First-principles data

| Compound | Space group | System | Theory | Remark | Result | expt. |
|---|---|---|---|---|---|---|
| chalcopyrite CuAlSe2 | I-42d | - | DFT-r2SCAN | - | atomic volume 21.6 Å³/atom | volume = 21.54 Å³/atom (diffraction) |
| monoclinic As₂SeS₂ | Cc, #9 | - | r²SCAN+rVV10 | - | heat of formation -0.12 eV atom⁻¹ | - |
| monoclinic MgFe₂TeCl₄ | C2, #5 | - | r²SCAN+U+rVV10 | - | net spin moment 0.00 μB/atom | - |
| rhombohedral CeAlF₆ | R3̄, #148 | - | r²SCAN+U | the magnetic order is undecided | maximum magnetic moment on an individual atom 0.94 μ_B; net magnetization 0.10 T; ferromagnetic stabilization energy relative to the lowest competing magnetic order 0.0 meV per magnetic atom | - |
| orthorhombic V₃B | Cmcm, #63 | - | DFT-PBE | - | heat of formation -0.42 eV atom⁻¹ | - |
| orthorhombic RbCrH₂O | Ama2, #40 | - | DFT-HSE06 | - | heat of formation -0.86 eV atom⁻¹ | - |
| trigonal Ag₂NiO₂ | P3̄1m, #162 | - | DFT-r2SCAN | - | mass per unit volume 8.16 g/cm3; E_hull (compound itself excluded from the hull) 2 meV per atom; cohesive energy 3.86 eV atom⁻¹; density of states at the Fermi level 0.17 per eV per atom | - |
| SrHfO3 | Pnma | - | r²SCAN, of the electrons alone | - | refractive index 2.020; birefringence Δn 0.009 | - |
| rhombohedral MnTcO₃ | R3c, #161 | - | r²SCAN+U+rVV10 | - | heat of formation -1.85 eV atom⁻¹ | - |
| FeSeBr | Pca21 | - | r²SCAN+rVV10 | - | mass per unit volume 4.43 g/cm3; E_hull (compound itself excluded from the hull) 84 meV per atom; cohesive energy 3.47 eV atom⁻¹ | - |
| K3Mn2O8 | R-3m | - | DFT-HSE06 | - | calculated minimum vertical gap between the valence and conduction bands 0.33 eV | - |
| tetragonal BaH₂ | P4/nmm, #129 | - | DFT-r2SCAN | - | net spin moment 0.00 μB/atom | - |
| MoBe2C2 | P63/mmc | - | DFT-PBE | - | atomic volume 8.1 Å³/atom | - |
| rhombohedral WB₃P₅ | R3m, #160 | - | DFT-r2SCAN | - | atomic volume 13.2 Å³/atom | - |
| rhombohedral CoZrF6 | R-3 | - | r²SCAN+U | - | mass per unit volume 3.64 g/cm3; E_hull (compound itself excluded from the hull) 21 meV per atom | - |
| Li5NS | I41md | - | r²SCAN+rVV10 | - | heat of formation -0.83 eV atom⁻¹ | - |
| cubic MgCuGa | F4̄3m, #216 | - | DFT-r2SCAN | - | net spin moment 0.00 μB/atom | - |
| hexagonal EuCdSi | P6₃mc, #186 | - | DFT-r2SCAN | - | maximum magnetic moment on an individual atom 6.82 μ_B; net magnetization 1.14 T; magnitude of the spin polarization at the Fermi level 97 %; ferromagnetic stabilization energy relative to the lowest competing magnetic order 14 meV per magnetic atom | - |
| hexagonal GdPtGe | P6̄m2, #187 | - | DFT-r2SCAN | the magnetic order is undecided | maximum magnetic moment on an individual atom 7.07 μ_B; net magnetization 1.38 T; magnitude of the spin polarization at the Fermi level 23 %; ferromagnetic stabilization energy relative to the lowest competing magnetic order 0.0 meV per magnetic atom | - |
| Pb2Fe(CN)6 | P-3 | - | DFT-r2SCAN | - | mass per unit volume 4.27 g/cm3; E_hull (compound itself excluded from the hull) 195 meV per atom; cohesive energy 5.48 eV atom⁻¹ | - |
| orthorhombic ordered In₀.₇₅Al₀.₂₅As₀.₅P₀.₅ | Pmc2₁, #26 | gap: HSE06, wavelength: 589, thickness: 500 | r²SCAN+rVV10 with independent particles and HSE06's gap, where absorption reaches 1 per μm | - | photon energy at α = 1 × 10⁴ cm⁻¹ 1.64 eV | - |
| tetragonal Cs₄Co₃O₈ | P4̄, #81 | - | r²SCAN+U | - | atomic volume 20.0 Å³/atom | - |
| cubic CeRh₆Sb | Fm3̄m, #225 | - | DFT-r2SCAN | - | heat of formation -0.47 eV atom⁻¹ | - |
| tetragonal TiFe₂Co₅ | I4/mmm, #139 | - | DFT-r2SCAN | - | net spin moment 1.70 μB/atom | - |
| triclinic LiFe₃O₄ | P1, #1 | - | r²SCAN+U | - | net spin moment 0.62 μB/atom | - |
| GeBr | P-3m1 | - | r²SCAN+rVV10 | - | atomic volume 29.8 Å³/atom | - |
| orthorhombic RbBiHf₂O₆ | Amm2, #38 | - | HSEsol | - | calculated minimum vertical gap between the valence and conduction bands 4.96 eV; E_hull (compound itself excluded from the hull) 19 meV per atom | - |
| triclinic Mg(H₅O₂)F₃·4H₂O | P1̄, #2 | - | r²SCAN+D3 | - | atomic volume 7.9 Å³/atom | - |
| antifluorite Rb2Se | Fm-3m | - | HSE06, on r²SCAN+rVV10's cells | - | rate of change of the HSE06 band gap with pressure 127.8 meV per GPa | - |
| Cs4Au6S5 | P31m | - | DFT-PBE | - | mass per unit volume 5.72 g/cm3; E_hull (compound itself excluded from the hull) -13 meV per atom; cohesive energy 3.13 eV atom⁻¹ | - |
| elpasolite K₂NaNiF₆ | - | - | DFT-r2SCAN | - | mass per unit volume 3.35 g/cm3; E_hull (compound itself excluded from the hull) -28 meV per atom; cohesive energy 3.97 eV atom⁻¹ | - |
| monoclinic As₃PTe₂S₃ | P2₁/m, #11 | - | r²SCAN+D4 | - | mass per unit volume 3.91 g/cm3 | - |